Sc₃TiMnP₅ (P6₃mc) by r²SCAN+rVV10 (remark: the magnetic order is undecided) => magnetization M 0.42 μ_B/atom
CuO (cupric oxide) (P3₁21) by r²SCAN+U => mean atomic volume 9.7 Å^3/atom [expt.: CuO (C2/c): volume 10.13 Å³/atom (diffraction)]